crystal, symmetry, experiment, functional, result
NaAgFeBr₅, #15, -, HSE06, calculated direct gap Eg^dir 1.61 eV
barium triselenide, #63, "BaSe3 (P-421m): smallest direct gap = 1.7 eV (powder, optical absorption edge), band gap = 1.6 eV (powder, optical absorption edge)", HSE06, calculated direct gap Eg^dir 0.92 eV; bandgap calculated with spin–orbit coupling (SOC) 0.91 eV
PdCrO₄, #63, -, HSE06, calculated direct gap Eg^dir 2.13 eV
C₁₄H₈CuF₄N₄O₄, #2, -, HSE06, calculated direct gap Eg^dir 3.76 eV
RaBi₂O₆, #162, -, HSE06, calculated direct gap Eg^dir 2.69 eV; bandgap calculated with spin–orbit coupling (SOC) 2.61 eV; calculated min. direct gap (incl. SOC) 2.61 eV
CuTcO₄Br, #2, -, r2SCAN, calculated direct gap Eg^dir 0.77 eV
Ba₂CdNpO₆, #14, -, HSE06, calculated direct gap Eg^dir 3.68 eV
Ba4Fe3S6F4, Pnma, -, HSE06, calculated direct gap Eg^dir 2.13 eV
Cu₂CdF₈, #97, -, HSE06, calculated direct gap Eg^dir 3.71 eV; bandgap calculated with spin–orbit coupling (SOC) 3.67 eV
MgCr5S8, I-4m2, -, HSE06, calculated direct gap Eg^dir 1.72 eV
AgRhF₆, #2, -, HSE06, calculated direct gap Eg^dir 1.58 eV
BaCaZrSnO₆, #216, -, HSE06, calculated direct gap Eg^dir 5.65 eV; bandgap calculated with spin–orbit coupling (SOC) 5.64 eV; calculated min. direct gap (incl. SOC) 5.64 eV
La₄Bi₂O₉, #1, -, GW (G₀W₀@r2SCAN), calculated direct gap Eg^dir 4.33 eV; quasiparticle weight at the valence band maximum 0.77; quasiparticle residue at the bottom of the conduction band 0.82; bandgap calculated with spin–orbit coupling (SOC) 4.02 eV; calculated min. direct gap (incl. SOC) 4.20 eV
FeHfF₆, #71, -, GW (G₀W₀@r2SCAN), calculated direct gap Eg^dir 5.35 eV; bandgap calculated with spin–orbit coupling (SOC) 5.23 eV; quasiparticle weight at the valence band maximum 0.73; quasiparticle residue at the bottom of the conduction band 0.88
K₂Cu₂NiF₆, #12, -, HSE06, calculated direct gap Eg^dir 3.18 eV
C₃H₆N₈O₃, #14, -, HSE06, calculated direct gap Eg^dir 3.73 eV; bandgap calculated with spin–orbit coupling (SOC) 3.73 eV